First-principles data

Formula	Space group	Functional	Remark	Heat of formation [eV per atom]	experimental value
InGa2Al	#47	DFT-PBEsol	-	0.04	-
Re4CoNiSn6	#71	revTPSS	doubtful: it includes the strain energy of another functional's geometry	0.15	-
Ti4SbN2S	#187	DFT-PBEsol	-	-1.49	-
BaSiF6	#225	DFT (LDA)	doubtful: it includes the strain energy of another functional's geometry	-3.70	BaSiF6 (R-3m): formation enthalpy = -2952 kJ/mol (standard-value table reproduced from Lange's Handbook)
beta-SrHN	-	DFT-r2SCAN	-	-0.82	-
CsYCdCl6	#149	r2SCAN+SOC	-	-2.18	-
In2Al2As3Bi	Amm2	r2SCAN+D3(BJ)	-	-0.31	-
Zn5STe4	Imm2	SCAN+rVV10	doubtful: the cell isn't fully relaxed	-0.53	-
Ba3Ga2O6	#139	DFT-PBEsol	-	-2.40	-
LaPtSb	#216	DFT-r2SCAN	-	-1.31	-
TaTiW6	Cmmm	DFT (LDA)	doubtful: it includes the strain energy of another functional's geometry	-0.07	-
MgCdHg2Te4	#121	DFT-PBEsol	-	-0.36	-
In6SbAs5	#8	BEEF-vdW	-	-0.08	-
MgCd3TeS3	#8	DFT-PBEsol	-	-0.73	-
CdIn2SiO6	#146	RPA@r2SCAN	-	-2.00	-
HfCuNi3Zn	#160	DFT (LDA)	doubtful: it includes the strain energy of another functional's geometry	-0.37	-
BaCdO2	#152	r2SCAN+D3(BJ)	-	-2.02	-
Li2In	#139	OFR2	-	-0.30	-
SmIrPt	#74	SevenNet-l3i5 (machine-learned potential)	-	-0.88	-
Ta2WAl	Fm-3m	DFT-r2SCAN	-	-0.05	-
BaAu2	P6/mmm	DFT-r2SCAN	-	-0.82	-
LiNbS3	#161	MACE-MPA-0 (machine-learned potential)	-	-0.88	-
La2TeH4	#166	RPA@r2SCAN	doubtful: it includes the strain energy of another functional's geometry	-0.96	-
Ni2In	#227	DFT-HSE06	doubtful: it includes the strain energy of another functional's geometry	0.02	-